Calculated properties

According to DFT (PBEsol), GaIn2P2Sb(11-20) surface in P3m1, No. 156 (film thickness 4.3 Å) has a computed band-gap energy of 1.6 eV.
According to HSE06@PBE, CsH2NaO2 in Pm, No. 6 has a computed band-gap energy of 4.2 eV.
According to DFT (PBE), a (100) film of PdNi5 (about 8 Å thick ({110} on the underlying cubic axes)) has a computed band-gap energy of 0.0 eV.
According to DFT (PBE), the (10-10) face of niobium carbide (NbC) in P63/mmc, No. 194 (film thickness 12.8 Å) has a computed band-gap energy of 0.0 eV. Measurements on bulk NbC (Fm-3m) find a band gap of 0 eV (a metal, no gap).
According to HSE06@PBE, the (11-20) face of lithium aluminum disulfide (LiAlS2) in P3m1, No. 156 (film thickness 9.4 Å) has a computed band-gap energy of 3.4 eV.
At the B3LYP+D4 level, 2H-copper gallium oxide(10-10) surface in P63/mmc, No. 194 (film thickness 12.7 Å) shows a computed band-gap energy of 2.6 eV. Experiment gives CuGaO2 (Pna21) an optical gap of 1.47 eV (at an unstated temperature, by diffuse reflectance, on a powder).
According to AM05, a (111) film of CuNi3 (about 8 Å thick, with Pt for the outermost Cu) has a computed band-gap energy of 0.0 eV.
According to HSE06@PBE, the (10-10) surface of wurtzite MgTe in P63mc (7.9 Å film) has a computed band-gap energy of 3.3 eV. Measurements on bulk MgTe (β, wurtzite, P63mc) find a band gap of 3.49 eV (direct).
According to HSE06@PBE, BiSbTe3 in P21/m, No. 11 has a computed band-gap energy of 0.6 eV.
At the PBE0 level, Al3InN4 in P-43m, No. 215 shows a computed band-gap energy of 4.5 eV.
According to DFT (PBE), cubic strontium titanate in Pm-3m, No. 221 has a computed band-gap energy of 1.8 eV. In the lab, it shows a band gap of 3.25 eV (perovskite, ellipsometry).
At the hybrid DFT (HSE06) level, a 2D form of 4H-tin disulfide (1L) shows a computed band-gap energy of 2.4 eV. In experiments on bulk SnS2 (4-layer polytype, P63mc), the band gap is 2.22 eV (optical absorption).
According to HSE06@PBE, AgIn3Na2S6 in C2/m, No. 12 has a computed band-gap energy of 1.9 eV.
According to hybrid DFT (HSE06), wurtzite mercury sulfide(11-20) surface (film thickness 10.4 Å) (remark: doubtful: the cells may differ in a second way, such as a distortion that only some of them made, so their differences needn't come from the stated change) has a computed band-gap energy of 2.0 eV. In the lab, bulk HgS (red HgS, P3121) shows a band gap of 2.1 eV.
At the r2SCAN+D3(BJ) level, MoS2Se2W in Pm, No. 6 shows a computed band-gap energy of 1.0 eV. Experimentally, MoS2Se2W (alloy, P63/mmc) has an optical gap of 1.74 eV (nanostructure, UV-Vis absorbance).
At the DFT (PBE) level, a (001) film of TaAl12 (about 8 Å thick, with In for the outermost Al) shows a computed band-gap energy of 0.0 eV.
At the HSE06@PBE level, sodium azide (NaN3) in C2/m, No. 12 shows a computed band-gap energy of 5.2 eV.
At the revPBE level, a slab cut parallel to the (10-10) plane of Hg2Na (about 14 Å thick, with silver in place of the outermost mercury) shows a computed band-gap energy of 0.0 eV.
According to DFT (PBEsol), Al2PSb(11-20) surface in R3m, No. 160 (film thickness 6.2 Å) has a computed band-gap energy of 0.0 eV.
At the DFT (PBEsol) level, CoNi4Y in Cmmm, No. 65 shows a computed band-gap energy of 0.0 eV.
At the DFT (LDA) level, cadmium diarsenide (CdAs2) in I4122, No. 98 shows a computed band-gap energy of 0.2 eV. In the lab, it shows a band gap of 1.0 eV (298 K).
At the HSE06@PBE level, BiSbS2Te in P2/m shows a computed band-gap energy of 1.3 eV.
According to HSE06@PBE, ilmenite-type magnesium metasilicate has a computed band-gap energy of 8.3 eV. Experimentally, MgSiO3 (enstatite, Pbca) has a band gap of 8.8 eV (300 K, normal-incidence specular reflectance).
According to HSE06+D3(BJ)-ATM, HfPtS2Se2(110) surface in Imm2, No. 44 (film thickness 5.3 Å) has a computed band-gap energy of 0.9 eV.
According to LAK, CuLiO2(100) surface in C2/m, No. 12 (film thickness 12.5 Å) has a computed band-gap energy of 0.7 eV.
According to DFT (PBEsol), NbW(100) surface in Cmmm, No. 65 (film thickness 9.6 Å) has a computed band-gap energy of 0.0 eV.
According to DFT (r2SCAN), CaClPSr(110) surface in P4/mmm, No. 123 (film thickness 9.1 Å) has a computed band-gap energy of 1.2 eV.
According to HSE06@PBE, beta-NNbO(010) surface (film thickness 7.5 Å) has a computed band-gap energy of 1.9 eV. In the lab, NNbO (P21/c) shows an optical gap of 2.1 eV (at an unstated temperature, on a film).
According to DFT (PBEsol), a sheet of Ge10SiCP12 has a computed band-gap energy of 1.2 eV.
According to DFT (LDA), C3GeSi3Sn in R3m, No. 160 has a computed band-gap energy of 0.0 eV.
At the DFT (PBEsol) level, a 2D form of Bi3SbSe3Te3 shows a computed band-gap energy of 0.4 eV.
At the DFT (PBEsol) level, HfO8Si2Zr in I-4m2, No. 119 shows a computed band-gap energy of 4.7 eV.